Task: estimate the diffusion Monte Carlo on cohesion (with LDA's fixed nodes, against r2SCAN+rVV10) result for spinel magnesium scandium selenide in Fd-3m, #227.
Answer: correction by diffusion Monte Carlo to the cohesive energy -0.25 eV per atom

Q: What does GGA-PBE give for Be$_5$P$_4$N$_{10}$ in Cm, #8?
A: The energy of formation is -0.83 eV/atom.

Task: estimate the GGA-PBE result for Li5AlSi2 in P-6m2.
Answer: density 1.48 g/cm³, energy above competing phases 96 meV/atom, cohesive energy 2.75 eV/atom and states at Fermi level 0.31 per eV per atom

Q: What does r²SCAN give for the magnesium copper aluminum hydride MgCuAlH$_6$ in P4$_2$nm, #102?
A: The volume is 8.6 Å³/atom.

Q: What does r2SCAN+U give for the iron vanadium tungsten oxide FeVWO$_7$ in P-1, #2?
A: The net moment is 0.00 μB/atom.

Q: What does GGA-PBE give for Mg$_2$RhAg intermetallic in Fm-3m, #225?
A: The density is 6.50 g/cm³, the energy above competing phases is -21 meV/atom, the cohesive energy is 3.18 eV/atom and the states at Fermi level is 0.40 per eV per atom.

Q: What does HSE give for β-Li3PO4 in Pmn21?
A: The theoretical band gap is 8.01 eV.
Measurements on Li3PO4 (Pnma) find an optical gap of 8.37 eV (single crystal, 78 K, optical absorption edge at K = 100 cm-1).

Task: estimate the r²SCAN result for BaAuPb intermetallic in P-6m2, #187.
Answer: shear modulus 20 GPa and Young's modulus 52 GPa

Q: What does r²SCAN give for Ta2O4TeI in Cm?
A: The energy of formation is -2.19 eV/atom.

Task: estimate the r²SCAN result for ScB$_2$C in Cmmm, #65.
Answer: volume 9.4 Å³/atom

Task: estimate the HSE result for Ti$_2$O$_3$(SO$_4$) in F222, #22.
Answer: volume 17.9 Å³/atom

Task: estimate the r²SCAN result for the thallium osmium fluoride Tl$_2$OsF$_6$ in C2/m, #12.
Answer: volume 16.5 Å³/atom